Within GGA-PBE, Mg2CdZnO4 (space group P3m1) (P3m1 order with 30% unlike pairs) is found to have a formation enthalpy of -1.88 eV per atom. Within GGA-PBEsol, PbSiBi2 (space group P3m1, no. 156) is found to have a formation enthalpy of 0.35 eV per atom. Mn3SnN (space group P-4m2, no. 115) was studied in GGA-PBEsol (remark: doubtful: it includes the strain energy of another functional's geometry), where its formation enthalpy equals -0.27 eV per atom. In3GaTe2Se2 (space group P3m1) was studied in r2SCAN+D3(BJ), where its formation enthalpy equals -0.50 eV per atom. GaVSi2 (space group R3m, no. 160) was studied in rev-vdW-DF2, where its formation enthalpy equals 0.22 eV per atom. Be5Hf (space group P6/mmm) was studied in PET-OMAD-S (machine-learned potential), where its formation enthalpy equals -0.23 eV per atom. Within PET-MAD-S 1.6 (machine-learned potential), SnPbSi6 (space group R3m, no. 160) is found to have a formation enthalpy of 0.22 eV per atom. BaSnS3 (space group P63/mmc, no. 194) was studied in PET-OMAD-S (machine-learned potential), where its formation enthalpy equals -1.10 eV per atom. Within PW91, SnSi5C2Ge4 (space group Pm, no. 6) (remark: doubtful: it includes the strain energy of another functional's geometry) is found to have a formation enthalpy of 0.28 eV per atom. Sb2AlP2As (space group Cm) was studied in DFT-LDA (remark: doubtful: it includes the strain energy of another functional's geometry), where its formation enthalpy equals 0.04 eV per atom. Within GGA-PBE, TiPdNi2Ge4 (space group Pm, no. 6) is found to have a formation enthalpy of -0.23 eV per atom. Within GGA-PBEsol, CuTaTe3 (space group Amm2, no. 38) is found to have a formation enthalpy of 0.06 eV per atom. LaSc2BiO6 (space group R3, no. 146) was studied in GGA-PBEsol, where its formation enthalpy equals -3.00 eV per atom. Within PET-OMat-S+D3(BJ) (machine-learned potential), Mg3HgSe4 (space group Pm) is found to have a formation enthalpy of -0.95 eV per atom. Within GGA-PBE, Tm3Mn9Sn3Si2 (space group P-62m, no. 189) is found to have a formation enthalpy of -0.13 eV per atom. Within PET-OMAD-S+D3(BJ) (machine-learned potential), Al4SeS3 (space group P3m1) is found to have a formation enthalpy of -0.82 eV per atom. GeSiO4 (space group Cmmm, no. 65) was studied in GGA-PBEsol, where its formation enthalpy equals -2.22 eV per atom. Within r²SCAN, Ca3LaTaAl3O12 (space group Amm2) (remark: doubtful: it includes the strain energy of another functional's geometry) is found to have a formation enthalpy of -3.30 eV per atom. Be3ZnO3Se (space group Pm, no. 6) was studied in SevenNet-0 (machine-learned potential), where its formation enthalpy equals -1.79 eV per atom. Within MACE-MPA-0 (machine-learned potential), PbLa2ZrO6 (space group R32) is found to have a formation enthalpy of -2.81 eV per atom. Ti6BiSb (space group P-6m2, no. 187) was studied in RPBE, where its formation enthalpy equals -0.17 eV per atom. Within vdW-DF-C09, Ta2WMo2C5 (space group P3m1) (remark: doubtful: it includes the strain energy of another functional's geometry) is found to have a formation enthalpy of -0.29 eV per atom. Within SCAN, Ag2BaSnS4 (space group C2/m, no. 12) (remark: doubtful: it includes the strain energy of another functional's geometry) is found to have a formation enthalpy of -0.73 eV per atom. Within MS2, CsCl-type CaHg (remark: doubtful: it includes the strain energy of another functional's geometry) is found to have a formation enthalpy of -0.59 eV per atom. In experiments on CaHg (Pm-3m), the formation enthalpy is -114 kJ/mol, or -0.589 eV/atom (298 K, Knudsen effusion mass spectrometry). lanthanum tantalate (space group Pmn21, no. 31) was studied in SevenNet-0 (machine-learned potential), where its formation enthalpy equals -3.12 eV per atom. zinc-blende aluminum phosphide (space group F-43m, no. 216) was studied in PBE+D3, where its formation enthalpy equals -0.64 eV per atom. Experiment gives it a formation enthalpy of -160 kJ/mol (298 K, thermochemical tables). Within SevenNet-l3i5 (machine-learned potential), Zn2Ga2O5 (space group P63/mmc, no. 194) is found to have a formation enthalpy of -1.63 eV per atom. cesium silver bismuth bromide (space group P4/mmm, no. 123) was studied in GGA-PBEsol, where its formation enthalpy equals -1.21 eV per atom. titanium disulfide (space group P-3m1, no. 164) was studied in r2SCAN+rVV10 (remark: doubtful: it includes the strain energy of another functional's geometry), where its formation enthalpy equals -1.56 eV per atom. When it is measured, the formation enthalpy is -407.1 kJ/mol (298 K). MgZn3Te4 (space group P3m1, no. 156) was studied in SevenNet-l3i5+D3(BJ) (machine-learned potential), where its formation enthalpy equals -0.49 eV per atom. VRuSi (space group F-43m, no. 216) was studied in DFT-LDA, where its formation enthalpy equals -0.23 eV per atom. Within GGA-PBE, YAg3 (space group Fm-3m) is found to have a formation enthalpy of -0.23 eV per atom.